Simulation summary

Q: What does r2SCAN give for a neutral F vacancy (site 2 of 2) in post-perovskite NaZnF3 in Cmcm (30-atom cell, from the pure elements)?
A: The E$_{form}$ is 5.89 eV.

Q: What does r2SCAN+SOC give for a Hg-on-Al substitution (site 1 of 2) in Ba$_{2}$Al$_{3}$ in P$\bar{1}$, #2 (1 in every 18 substituted) (remark: doubtful: it includes the strain energy of another functional's geometry)?
A: The substitutional energy is -0.58 eV.

Q: What does WC give for a Ni-on-Mo substitution in scheelite-type barium molybdate (1 in every 4 substituted) (remark: doubtful: it includes the strain energy of another functional's geometry)?
A: The substitutional energy is 10.09 eV.

Task: estimate the HSE06 result for an Ir-on-Ga substitution in wolframite-type gallium tantalate (dopant: Ir, 12.5%).
Answer: theoretical largest energy gap near the Fermi level 3.327 eV and theoretical energy gap between occupied and unoccupied states 3.327 eV
Measurements on undoped GaTaO4 (P2/c) find a band gap of 4.61 eV (powder, diffuse reflectance).

Q: What does HSE06 give for HfZr3Ir4Sb4 in P-42m?
A: The mean atomic volume is 21.3 Å³/atom.

Q: What does HSE06 give for Ga$_{4}$Al$_{4}$N$_{7}$P in Pm, #6 (remark: doubtful)?
A: The theoretical largest energy gap near the Fermi level is 0.731 eV.

Q: What does r2SCAN give for a (11$\bar{2}$0)-oriented CaLaPt$_{4}$In$_{2}$ surface in P$\bar{6}$m2, #187 (film thickness 6.9 Å) (remark: doubtful)?
A: The electronic DOS in a window of about ±0.2 eV centered on the Fermi energy is 0.326 states/eV per atom.

Task: estimate the PBEsol result for Ti2FeCoSb2 in I-42d.
Answer: mean atomic volume 16.6 Å³/atom